Computed values

Na5Sn2 [R-3m]; r²SCAN; total magnetic moment per atom: 0.00 μB/atom
Na₂TeCl₆ [R3̄, #148]; r²SCAN+rVV10; total magnetic moment per atom: 0.00 μB/atom
yttrium thorium carbide (Y₂Th₆C) [I4/mmm, #139]; r²SCAN+rVV10; bulk modulus K: 46 GPa
(PF₃)(NH₃) [Cm, #8]; r²SCAN+D4; formation energy from the elements: -1.42 eV/atom
erbium rhodium iridium silicide (ErRhIrSi₂) [P4/nmm, #129]; PBE; modulus of rigidity (G): 56.8 GPa; Young's modulus E: 154 GPa
AlP₃O₉ [R32, #155]; DD-r²SCANH; energy by which the lowest direct gap exceeds the band gap with the DD-r2SCANH functional: 0.00 eV
C15 ScIr₂ [Fd3̄m, #227], compare: structure; LDA; DFT-LDA atomic volume: 16.04 Å³ per atom; LDA-calculated formation enthalpy ΔHf at 0 K: -0.742 eV/atom; vs experiment: volume 16.53 Å³/atom (diffraction), formation enthalpy -199 kJ/mol (by direct synthesis calorimetry)
Mo2SF [P-6m2]; PBE; volume per atom: 14.6 Å³ per atom
copper cobalt selenide (CuCo₃Se₄) [I4̄2m, #121]; r²SCAN (remark: the magnetic order is undecided); largest atomic magnetic moment: 2.22 Bohr magnetons; magnetisation μ0M: 0.14 T; magnitude of the spin polarisation P at the Fermi energy: 88 %; energetic preference for ferromagnetism over the lowest-lying alternative ordering: -75 meV per magnetic atom
Li2CoSi3 [P4332]; r²SCAN; density ρ: 3.32 g/cm^3; energy relative to competing phases: 147 meV atom⁻¹; cohesive energy (E_coh): 3.84 eV/atom; density of states at the Fermi level: 0.57 per eV per atom
manganese chromium vanadium sulfide (MnCr₄VS₈) [Pm, #6]; r²SCAN; formation energy from the elements: -1.08 eV/atom
potassium lanthanum technetium oxide (KLaTc₂O₆) [P6₃/mmc, #194]; r²SCAN; largest atomic magnetic moment: 1.14 Bohr magnetons; magnetisation μ0M: 0.00 T; energetic preference for ferromagnetism over the lowest-lying alternative ordering: -346 meV per magnetic atom